Computed values

Task: estimate the G0W0@r2SCAN result for orthorhombic VSbO4 (Pbcn) (start: r²SCAN).
Answer: least direct gap by G0W0 from r2SCAN 3.63 eV and excess of the least direct gap over the band gap by G0W0 from r2SCAN 0.00 eV

Task: estimate the G0W0@r2SCAN result for tetragonal Sr2SbH (P4/nmm) (start: r²SCAN).
Answer: least direct gap by G0W0 from r2SCAN 2.21 eV and excess of the least direct gap over the band gap by G0W0 from r2SCAN 0.30 eV

Task: estimate the G0W0@r2SCAN result for Sr3Ge2P4 (P21/c) (start: r²SCAN).
Answer: least direct gap by G0W0 from r2SCAN 1.79 eV and excess of the least direct gap over the band gap by G0W0 from r2SCAN 0.02 eV

Q: What does G0W0@r2SCAN give for Cd2SnSiAs4 (I-4) (start: r²SCAN)?
A: The least direct gap by G0W0 from r2SCAN is 0.82 eV and the excess of the least direct gap over the band gap by G0W0 from r2SCAN is 0.00 eV.

Q: What does G0W0@r2SCAN give for 2H-MoTe2 (P63/mmc) (start: r²SCAN)?
A: The least direct gap by G0W0 from r2SCAN is 1.28 eV and the excess of the least direct gap over the band gap by G0W0 from r2SCAN is 0.22 eV.
Experimentally, MoTe2 (P63/mmc) has a smallest direct gap of 1.06 eV (roughly, as the A exciton's energy, at an unstated temperature, by spectroscopic ellipsometry, on exfoliated multilayer flakes).

Q: What does G0W0@r2SCAN give for cubic BiRhTe (P213) (start: r²SCAN)?
A: The least direct gap by G0W0 from r2SCAN is 0.87 eV and the excess of the least direct gap over the band gap by G0W0 from r2SCAN is 0.25 eV.

Q: What does G0W0@r2SCAN give for tetragonal ThZnAsN (P4/nmm) (start: r²SCAN)?
A: The least direct gap by G0W0 from r2SCAN is 1.20 eV and the excess of the least direct gap over the band gap by G0W0 from r2SCAN is 0.00 eV.

Task: estimate the G0W0@r2SCAN result for triclinic Ca3Ga3N5 (P-1) (start: r²SCAN).
Answer: least direct gap by G0W0 from r2SCAN 3.12 eV and excess of the least direct gap over the band gap by G0W0 from r2SCAN 0.00 eV

Task: estimate the G0W0@r2SCAN result for B20 RuSi (start: r²SCAN).
Answer: least direct gap by G0W0 from r2SCAN 0.56 eV and excess of the least direct gap over the band gap by G0W0 from r2SCAN 0.12 eV
Experimentally, it has a band gap of 0.31 eV (activated resistivity).

Q: What does G0W0@r2SCAN give for CuPt-ordered GaAlAs2 (R3m) (start: r²SCAN)?
A: The least direct gap by G0W0 from r2SCAN is 1.97 eV and the excess of the least direct gap over the band gap by G0W0 from r2SCAN is 0.00 eV.

Task: estimate the G0W0@r2SCAN result for monoclinic Mg3Te2Se (Cc) (start: r²SCAN).
Answer: least direct gap by G0W0 from r2SCAN 4.05 eV and excess of the least direct gap over the band gap by G0W0 from r2SCAN 0.00 eV